First-principles data

Mg5Au4Ge (space group P4/mmm) / r²SCAN / shear modulus 27 GPa / Young's modulus (Y) 72 GPa
Al1 Ge1 Se3 (space group P-31m) / rev-vdW-DF2 / cell volume per atom 24 Å3/atom
N2 Pb1 Sc3 (space group P63/mmc) / r2SCAN+rVV10 / mass density 6.74 g cm⁻³ / energy relative to competing phases 0 meV/atom / cohesive energy 5.90 eV/atom / total density of states (TDOS) at EF 0.21 per eV per atom
CuCrS2 (space group R3m), (11-20) surface / r²SCAN / specific surface energy 0.8 J/m2
Cl2 Nd2 O8 Ti3 (space group Pbcn) / HSE06 (remark: 4f levels left out) / calculated band gap Eg 4.7 eV
Mn2 N1 Zn1 (space group Cmcm) / r²SCAN / K0 102 GPa
Mn1 Rh1 Ti2 (space group Fm-3m) / r²SCAN / mass density 7.62 g cm⁻³ / energy relative to competing phases 52 meV/atom / cohesive energy 5.04 eV/atom / total density of states (TDOS) at EF 0.24 per eV per atom
Na2NiSe2 (space group Cmc21), (001) surface, no spin / r²SCAN / specific surface energy 0.3 J/m2
Cu4 Hg1 Th1 (space group F-43m) / r²SCAN / cell volume per atom 16 Å3/atom
Na2S4O6·2H2O (space group C2), (110) surface / r2SCAN+rVV10 / specific surface energy 0.3 J/m2
(111) Nb1 Re1 Ta2 surface (space group Fm-3m) / r²SCAN / work function 3.7 eV
Ca1 Sn4 Te5 (space group I4/mmm) / HSE06 / calculated smallest direct band-gap energy Eg,dir 0.53 eV
Hf1 O6 Si2 (space group C2/c) / r²SCAN / mass density 4.82 g cm⁻³ / energy relative to competing phases 53 meV/atom / cohesive energy 6.89 eV/atom
Mg1 Sb1 Y1 (space group I4/mmm) / r2SCAN+rVV10 / mass density 5.25 g cm⁻³ / energy relative to competing phases 63 meV/atom / cohesive energy 3.86 eV/atom / total density of states (TDOS) at EF 0.34 per eV per atom
Al1 Fe2 Mo1 (space group Fm-3m) / r²SCAN / site magnetic moment (max.) 2.23 Bohr magnetons / magnetic polarization J 0.00 T / absolute spin polarisation at the Fermi level 0.00 % / energy change from FM to the most stable non-FM ordering -260 meV per magnetic atom
HfAg (space group P4/nmm) / optB86b-vdW / Fermi-level density of states projected onto Hf d orbitals 0.66 per eV per Hf atom
Co1 Fe3 Nb2 (space group P63/mmc), double counting: fixed, kelvin: 600 / r2SCAN+DMFT at 600 K with a fixed double counting / share of the density of states projected onto magnetic ions at the poorer gap edge in dynamical mean-field theory (0 if there is no gap or a wide band sets it) 0.00 %
Cs2 Na1 O4 V1 (space group P21/m) / r²SCAN / net magnetization 0.0 μ_B/atom
N6 Y1 Zr5 (space group C2/m) / r²SCAN / K0 246 GPa
Ag2MoTe4O12 (space group C2/c) / r²SCAN / K0 41 GPa
chalcopyrite MgGeP2 / LDA / shear modulus 32 GPa / Young's modulus (Y) 83 GPa
C2 Ce1 Ni1 (space group Amm2) / r²SCAN / cell volume per atom 13 Å3/atom
Co2GaAl (space group Fm-3m), (110) surface / r²SCAN / work function 5.0 eV
B2 AuZn / r²SCAN / cell volume per atom 16 Å3/atom; vs observed: volume = 15.58 Å³/atom (diffraction)